Calculated properties

| crystal | symmetry | system | method | result | measured |
|---|---|---|---|---|---|
| Cu1 Ge2 O6 Pb3 | P4mm, No. 99 | - | rev-vdW-DF2 | density 7.587 g/cm³; mean NN distance 2.161 Å; unit cell dimension a 3.854 Å; lattice constant c 13.65 Å; mean Pb-site bond distance (CN = 4) 2.312 Å | - |
| Ba1 Hf1 O6 Ti2 | P4/mmm, No. 123 | - | DFT (PBEsol) | density 7.250 g/cm³; mean NN distance 2.062 Å; unit cell dimension a 3.899 Å; lattice constant c 7.647 Å; mean Ti-site bond distance (CN = 6) 1.945 Å | - |
| Ga1 Te1 | P6<sub>3</sub>mc, No. 186 | - | PBE+D3(BJ) | density 5.471 g/cm³; mean NN distance 2.560 Å; unit cell dimension a 4.082 Å; lattice constant c 33.21 Å; mean Te-site bond distance (CN = 3) 2.679 Å | Ga1 Te1 (monoclinic, C2/m): density 5.44 g/cm³ |
| cubic antiperovskite Mn<sub>3</sub>ZnC | - | alternating spin-up and spin-down (111) planes | DFT (PBE) | density 7.095 g/cm³; mean NN distance 2.074 Å | - |
| Ag1 N1 O3 | R3m, No. 160 | - | DFT (PBE) | density 4.223 g/cm³; mean NN distance 1.556 Å; unit cell dimension a 5.173 Å; lattice constant c 8.647 Å; mean Ag-site bond distance (CN = 9) 2.716 Å | Ag1 N1 O3 (Pbca): density 4.35 g/cm³ (298 K) |
| ScInSe3 | P3m1 | - | r2SCAN+D3(BJ) | density 4.756 g/cm³; mean NN distance 2.584 Å; unit cell dimension a 4.056 Å; lattice constant c 9.721 Å; average first-shell bond length around the Se site 2.607 Å | - |
| Cd1 Ga4 O8 Zn1 | F-43m, No. 216 | -1.5% (001) biaxial strain | DFT (PBEsol) | density 6.383 g/cm³; mean NN distance 1.993 Å; shortest Zn–neighbor distance in the first coordination shell 2.008 Å; longest Zn bond length in the first coordination shell 2.008 Å; perpendicular strain ε<sub>⊥</sub> along the (001) normal 1.997 % | - |
| B2 YZn | Pm-3m | - | DFT (PBEsol) | density 5.867 g/cm³; mean NN distance 3.050 Å; unit cell dimension a 3.521 Å; mean Zn-site bond distance (CN = 8) 3.050 Å | a = 3.578 Å (diffraction) |
| zinc-blende CuCl | F-43m | +2% uniaxial strain along [001] | DFT (PBEsol) | density 4.422 g/cm³; mean NN distance 2.294 Å; shortest Cl–neighbor distance in the first coordination shell 2.294 Å; longest Cl bond length in the first coordination shell 2.294 Å; average lateral strain -0.913 % | unstrained CuCl (nantokite, F-43m): density 4.14 g/cm³ (measured specific gravity) |
| Cu2 Ga1 Zn1 | P4/mmm, No. 123 | - | DFT (PBE) | density 8.125 g/cm³; mean NN distance 2.617 Å; unit cell dimension a 3.950 Å; lattice constant c 3.435 Å; mean Ga-site bond distance (CN = 12) 2.676 Å | - |
| Ba2 Na1 O6 Re1 | Fm-3m, No. 225 | - | DFT (PBE) | density 6.504 g/cm³; mean NN distance 2.151 Å; unit cell dimension a 8.398 Å; mean Na-site bond distance (CN = 6) 2.306 Å | a = 8.278 Å (ordered perovskite) |
| I1 O1 Y1 | P4/nmm, No. 129 | - | PBE+D3(BJ) | density 5.522 g/cm³; mean NN distance 2.612 Å; unit cell dimension a 3.914 Å; lattice constant c 9.100 Å; mean Y-site bond distance (CN = 4) 2.242 Å | a = 3.93 Å |
| Ge3 La1 Pd2 | P6/mmm, No. 191 | - | DFT (PBEsol) | density 8.515 g/cm³; mean NN distance 2.733 Å; unit cell dimension a 5.515 Å; lattice constant c 4.218 Å; mean Ge-site bond distance (CN = 8) 2.700 Å | - |
| As1 Co1 Zr1 | F-43m, No. 216 | - | DFT (PBE) | density 7.506 g/cm³; mean NN distance 2.529 Å; unit cell dimension a 5.840 Å; mean As-site bond distance (CN = 4) 2.529 Å | - |
| Ga3AlP3Sb | Pmm2 | - | DFT-LDA | density 4.339 g/cm³; mean NN distance 2.387 Å; unit cell dimension a 3.934 Å; length of lattice vector b 3.937 Å; lattice constant c 11.14 Å; mean P-site bond distance (CN = 4) 2.365 Å | - |
| NbMoSSe3 | P3m1 | - | PBE+D3(BJ) | density 6.419 g/cm³; mean NN distance 2.515 Å; unit cell dimension a 3.319 Å; lattice constant c 12.41 Å; mean Nb-site bond distance (CN = 6) 2.520 Å | - |
| Bi1 K1 O6 Ti2 | Amm2, No. 38 | - | DFT (PBEsol) | density 6.009 g/cm³; mean NN distance 1.997 Å; unit cell dimension a 7.771 Å; length of lattice vector b 5.522 Å; lattice constant c 5.664 Å; mean Ti-site bond distance (CN = 6) 1.983 Å | K0.5Bi0.5TiO3 (alloy, tetragonal, P4mm): density 5.77 g/cm³ (ceramic, 298 K, X-ray density, powder XRD Rietveld) |
| Ag4 O5 Te1 | P-1, No. 2 | - | DFT (PBEsol) | density 7.669 g/cm³; mean NN distance 2.058 Å; unit cell dimension a 6.021 Å; length of lattice vector b 6.247 Å; lattice constant c 8.438 Å | - |
| Ca3 Hf1 O9 Zr2 | Cmmm, No. 65 | - | DFT (PBEsol) | density 5.064 g/cm³; mean NN distance 2.138 Å; unit cell dimension a 5.795 Å; length of lattice vector b 17.47 Å; lattice constant c 4.049 Å; average first-shell bond length around the Ca site 2.855 Å | - |
| Cd2 Pb1 Se3 | I-4m2, No. 119 | - | DFT (PBEsol) | density 5.874 g/cm³; mean NN distance 2.696 Å; unit cell dimension a 4.421 Å; lattice constant c 19.35 Å; mean Pb-site bond distance (CN = 4) 2.921 Å | - |
| Cd3 Hg1 Se4 | Pm, No. 6 | - | DFT (PBEsol) | density 6.263 g/cm³; mean NN distance 2.633 Å; unit cell dimension a 7.037 Å; length of lattice vector b 4.315 Å; lattice constant c 7.453 Å; β (conventional cell) 90.00 degrees | - |
| Al1 C2 Ge1 Hf4 | P-6m2, No. 187 | - | DFT-LDA | density 11.17 g/cm³; mean NN distance 2.400 Å; unit cell dimension a 3.231 Å; lattice constant c 13.77 Å; mean Hf-site bond distance (CN = 3) 2.237 Å | - |
| Co3 Fe1 Li4 O8 | R-3m, No. 166 | - | DFT (PBE) | density 4.889 g/cm³; mean NN distance 1.980 Å; unit cell dimension a 5.711 Å; lattice constant c 14.01 Å; mean Fe-site bond distance (CN = 6) 1.942 Å | - |
| Hf1 Si2 | Fddd, No. 70 | - | DFT (PBEsol) | density 8.247 g/cm³; mean NN distance 2.620 Å; unit cell dimension a 5.009 Å; length of lattice vector b 8.533 Å; lattice constant c 8.844 Å; mean Hf-site bond distance (CN = 10) 2.787 Å | Hf1 Si2 (Cmcm): density 8.03 g/cm³ (theoretical density) |
| Rh | Fm-3m | - | DFT (PBEsol) | density 12.67 g/cm³; mean NN distance 2.672 Å; unit cell dimension a 3.779 Å; mean Rh-site bond distance (CN = 12) 2.672 Å | density 12.5 g/cm³ (cubic), a = 3.82 Å (fcc) |
| Ba1 O6 Pb1 Ti2 | Fm-3m, No. 225 | - | DFT-LDA | density 7.384 g/cm³; mean NN distance 2.123 Å; unit cell dimension a 7.843 Å; mean Pb-site bond distance (CN = 12) 2.773 Å | - |
| Rb2TlSbCl6 | Fm-3m | - | DFT (PBEsol) | density 3.416 g/cm³; mean NN distance 2.920 Å; unit cell dimension a 11.13 Å; mean Sb-site bond distance (CN = 6) 2.625 Å | - |
| Al4 Ge1 | R-3m, No. 166 | - | DFT-LDA | density 2.440 g/cm³; mean NN distance 2.469 Å; unit cell dimension a 8.482 Å; lattice constant c 17.75 Å; mean Al-site bond distance (CN = 6) 2.637 Å | - |
| Ru1 S3 Sr1 | Imma, No. 74 | - | DFT (PBEsol) | density 4.797 g/cm³; mean NN distance 2.460 Å; unit cell dimension a 6.319 Å; length of lattice vector b 9.048 Å; lattice constant c 6.899 Å; mean S-site bond distance (CN = 2) 2.378 Å | - |
| Ta3As5 | P4/mmm | - | r2SCAN meta-GGA | density 11.19 g/cm³; mean NN distance 2.776 Å; unit cell dimension a 4.603 Å; lattice constant c 6.426 Å; mean As-site bond distance (CN = 12) 2.947 Å | - |
| Ag3 Bi2 In2 | C2/m, No. 12 | - | DFT (PBE) | density 9.375 g/cm³ | - |
| Br1 Mn2 P1 | Cm, No. 8 | - | DFT (PBE) | density 4.590 g/cm³; mean NN distance 2.399 Å; unit cell dimension a 6.803 Å; length of lattice vector b 3.629 Å; lattice constant c 6.492 Å; β (conventional cell) 94.72 degrees | - |